Simulation summary

- BaGe₂PdSi (space group #107), +3% biaxial strain in the (100) plane, other dimensions held: HSE06 hybrid DFT density of states within about 0.2 eV of the Fermi level 0.342 states/eV per atom, energy relative to the unstrained cell 18.97 meV/atom, mean in-plane stress, positive in tension 4.517 GPa
- CdF₆Pb (space group #148): DFT-LDA calculated smallest direct gap 2.545 eV
- Se₂Si (space group #122), at 6 GPa: PET-OMAD-S (machine-learned potential) volume 21 Å³ per atom [lab value: Se2Si (Ibam) at ambient pressure: volume 28.25 Å³/atom (diffraction)]
- MgPb2I6 (space group C2/m): r2SCAN+rVV10 lattice constant a 16.19 Å, lattice constant b 4.391 Å, lattice constant c 10.47 Å, density 5.503 g/cm³, mean distance to the nearest neighbour 3.066 Å, β of the conventional cell 103.4 °
- L12 Pt₃Sn (space group #221), +1% biaxial strain in the (111) plane: HISS+SOC calculated band gap 0.0 eV
- AgAlSc₂ (space group #63): r2SCAN meta-GGA energy of formation -0.4 eV per atom
- AgCa₃Sn₂ (space group #123): optB86b-vdW density of states within about 0.2 eV of the Fermi level 0.482 states/eV per atom
- Ga₂InSb₃ (space group #119): PET-OMAD-S (machine-learned potential) lowest optical phonon at the zone centre (negative if imaginary) 41.22 cm⁻¹, mean lattice thermal conductivity at 300 K 10.25 W/(m K), lattice thermal conductivity across the c axis at 300 K 11.37 W/(m K), lattice thermal conductivity along the c axis at 300 K 8.021 W/(m K), mean lattice thermal conductivity at 300 K with a single isotope of each element 10.34 W/(m K)
- Au3InSnBi (space group R3), +5.4% shear strain between [11-20] and [1-100]: PET-OMAD-S (machine-learned potential) lowest optical phonon at the zone centre (negative if imaginary) 23.53 cm⁻¹
- Mg2Zn2S3Te (space group Amm2): DFT-LDA calculated smallest direct gap 1.077 eV
- D022-MgAl3 (space group I4/mmm): r2SCAN meta-GGA density 2.523 g/cm³, mean distance to the nearest neighbour 2.893 Å, lattice constant a 4.092 Å, lattice constant c 8.275 Å, mean distance from the Mg site to its 12 nearest neighbours 2.904 Å
- Al₃Ca₂ (space group #43): r2SCAN meta-GGA electron-phonon coupling constant λ 0.377, electrons' mean free path at 300 K 5.050 nm